Calculated properties

orthorhombic Pb4O7Br in Imm2, #44, close pair; HSE06; theoretical largest eigenvalue gap in the neighborhood of the Fermi level 0.810 eV; theoretical HOMO-LUMO gap 0.810 eV
orthorhombic CsSnF3 in Pnma, #62, neutral fluorine vacancy (VF) (site 1 of 3), 40-atom cell; PBE0-1/3; theoretical largest eigenvalue gap in the neighborhood of the Fermi level 2.898 eV; theoretical HOMO-LUMO gap 1.764 eV; total spin moment per cell 1 μB; max. atomic spin moment ms 0.046 μB
SiSSe in C2/m, As substituting for S, 10% As; TASK (remark: doubtful); theoretical largest eigenvalue gap in the neighborhood of the Fermi level 1.877 eV
monoclinic Hg2Zn2STe3 in Cm, #8; revPBE0; theoretical largest eigenvalue gap in the neighborhood of the Fermi level 1.356 eV; theoretical HOMO-LUMO gap 1.356 eV
rhombohedral Pb6SnS7 in R-3, #148, sulfur-site chlorine (ClS) (next to 6 Pb), 1 in 28; HSE06 (remark: doubtful: the k-mesh, or the interpolation on it, may be too coarse); theoretical largest eigenvalue gap in the neighborhood of the Fermi level 0.684 eV
PtN2 in Pa-3, Sc substituting for Pt, 1 in 8; SCAN+rVV10; theoretical largest eigenvalue gap in the neighborhood of the Fermi level 0.834 eV; theoretical HOMO-LUMO gap 0.000 eV
LiGaAs2O7 in C2, neutral O vacancy (site 1 of 4), 33-atom cell; DD-r2SCANH; theoretical largest eigenvalue gap in the neighborhood of the Fermi level 4.988 eV; theoretical HOMO-LUMO gap 4.988 eV
monoclinic Cd3ZnTe4 in Pm, #6, neutral tellurium vacancy (VTe) (site 3 of 4), 32-atom cell; CAM-B3LYP; theoretical largest eigenvalue gap in the neighborhood of the Fermi level 4.426 eV; theoretical HOMO-LUMO gap 4.426 eV
3R-ScCuO2, copper-site cadmium (CdCu), 1 in 7; HSE06 (remark: doubtful: a missing or small moment may come from starting with too little spin, or none); theoretical largest eigenvalue gap in the neighborhood of the Fermi level 2.003 eV; total spin moment per cell 0.000 μB; max. atomic spin moment ms 0.000 μB; vs lab value: undoped ScCuO2 (3-layer polytype, R-3m): optical gap 3.88 eV (powder, UV-vis absorption spectra)
monoclinic MnIn2S2Se2 in C2, #5, neutral manganese antisite on the indium site (MnIn) (site 1 of 2), 35-atom cell; LC-ωPBE (remark: doubtful); theoretical largest eigenvalue gap in the neighborhood of the Fermi level 3.748 eV
triclinic Mg2Cd4Se5Te in P1, #1, selenium-site phosphorus (PSe) (site 5 of 5), 1 in 20; LDA; theoretical largest eigenvalue gap in the neighborhood of the Fermi level 0.816 eV; theoretical HOMO-LUMO gap 0.000 eV
orthorhombic GeF2 in P212121, #19; GLLB-SC; theoretical largest eigenvalue gap in the neighborhood of the Fermi level 6.278 eV; theoretical HOMO-LUMO gap 6.278 eV